With MACE-MPA-0 (machine-learned potential), we obtain for Ga<sub>5</sub>P<sub>2</sub>As<sub>2</sub>Sb [R3m] a volume per atom of 23.6 Å3/atom.

With revPBE, we obtain for zirconium(IV) oxide (ZrO<sub>2</sub>) [P4<sub>2</sub>/nmc] a volume per atom of 11.8 Å3/atom. In the lab, it shows a volume of 11.13 Å³/atom (diffraction).

With rigid-ion Morse (force field), we obtain for tetragonal strontium titanium trioxide (remark: doubtful) a volume per atom of 12.1 Å3/atom. Experiment gives it a volume of 11.84 Å³/atom (diffraction).

With rigid-ion Morse (force field), we obtain for Si<sub>3</sub>GeO<sub>8</sub> [P3m1] a volume per atom of 17.9 Å3/atom.

Calculations on tin difluoride (SnF<sub>2</sub>) [Fm-3m] with GGA-PBE yield a volume per atom of 16.8 Å3/atom. Experiment gives SnF2 (P212121) a volume of 18.11 Å³/atom (diffraction).

Calculations on elemental cadmium (Cd) [I4/mmm] with PET-OMAD-S (machine-learned potential) yield a volume per atom of 21.3 Å3/atom. When Cd (P63/mmc) is measured, the volume is 21.59 Å³/atom (diffraction).

Calculations on Ga2SiTe [P3m1] with PET-MAD-S 1.6 (machine-learned potential) yield a volume per atom of 25.7 Å3/atom.

With DFT-LDA, we obtain for PtSn<sub>4</sub> [Ccce] a volume per atom of 22.9 Å3/atom. As measured, it has a volume of 23.39 Å³/atom (diffraction).

Calculations on CaCu5-type lanthanum pentanickel [P6/mmm] with MACE-MPA-0 (machine-learned potential) yield a volume per atom of 14.4 Å3/atom. As measured, it has a volume of 14.42 Å³/atom (diffraction).

With r2SCAN+D3(BJ), we obtain for WSTe [R3m] a volume per atom of 21.4 Å3/atom.

With SevenNet-l3i5+D3(BJ) (machine-learned potential), we obtain for Bi2SSe2 [R-3m] a volume per atom of 27.2 Å3/atom.

With GGA-PBEsol, we obtain for Mg<sub>3</sub>CdO<sub>4</sub> [P3m1] a volume per atom of 12.9 Å3/atom.

With optB88-vdW, we obtain for RbZnCl3 [P63/mmc] a volume per atom of 25.5 Å3/atom.

Calculations on plumbous fluoride (PbF<sub>2</sub>) [Fm-3m] with SevenNet-0 (machine-learned potential) yield a volume per atom of 18.0 Å3/atom. In the lab, it shows a volume of 18.02 Å³/atom (diffraction).

Calculations on hcp elemental manganese [P6<sub>3</sub>/mmc] with GGA-PBEsol yield a volume per atom of 10.3 Å3/atom. In experiments on Mn (I-43m), the volume is 12.20 Å³/atom (diffraction).

Calculations on chalcopyrite Ga<sub>2</sub>PAs with DFT-LDA yield a volume per atom of 21.2 Å3/atom.

Calculations on hafnium(IV) carbide (HfC) [Immm] with GGA-PBEsol yield a volume per atom of 12.2 Å3/atom.

Calculations on InGaN<sub>2</sub> [P-4m2] with GGA-PBEsol yield a volume per atom of 13.3 Å3/atom.

Calculations on CdGeSn4S3Se3 [P2/m] with PET-OMat-S (machine-learned potential) yield a volume per atom of 25.0 Å3/atom.

With SevenNet-l3i5 (machine-learned potential), we obtain for Pb4SSeTe2 [Pmm2] a volume per atom of 31.9 Å3/atom.

Calculations on Ag<sub>3</sub>Au<sub>3</sub>In<sub>2</sub> [Pmm2] with optB88-vdW yield a volume per atom of 19.2 Å3/atom.

Calculations on BaCu<sub>2</sub>O<sub>2</sub> [I4<sub>1</sub>/amd] with r2SCAN meta-GGA yield a volume per atom of 16.5 Å3/atom. Experiment gives BaCu2O2 (I41/amd) a volume of 16.48 Å³/atom (diffraction).

Calculations on ScTaGa<sub>2</sub>As<sub>2</sub> [F222] with SevenNet-0 (machine-learned potential) yield a volume per atom of 17.2 Å3/atom.

Calculations on Mg<sub>2</sub>Zn<sub>2</sub>SiGeS<sub>8</sub> [C2/m] with GGA-PBEsol yield a volume per atom of 18.9 Å3/atom.

Calculations on Fe<sub>2</sub>Ni<sub>2</sub>AsP [R-3m] with PET-OMat-S (machine-learned potential) yield a volume per atom of 12.5 Å3/atom.

With RPBE, we obtain for Mg<sub>2</sub>CdZn<sub>3</sub>O<sub>6</sub> [R3] a volume per atom of 13.4 Å3/atom.

With PET-MAD-S 1.6 (machine-learned potential), we obtain for BaCaGa<sub>4</sub>P<sub>4</sub> [P-3m1] a volume per atom of 22.3 Å3/atom.

Calculations on chalcopyrite CuAlSe2 [I-42d] with DFT-LDA yield a volume per atom of 20.8 Å3/atom. Measurements on it find a volume of 21.54 Å³/atom (diffraction).

Calculations on ZrSnGe<sub>2</sub>O<sub>8</sub> [C222] with vdW-DF-C09 yield a volume per atom of 12.7 Å3/atom.

Calculations on GeSi<sub>3</sub> [P2/m] with GGA-PBE yield a volume per atom of 21.1 Å3/atom.

With GFN1-xTB (tight binding), we obtain for Ga<sub>3</sub>AlP<sub>3</sub>Sb [Pmm2] a volume per atom of 23.5 Å3/atom.

With DFT-LDA, we obtain for CdCl2-type cadmium dibromide a volume per atom of 26.8 Å3/atom.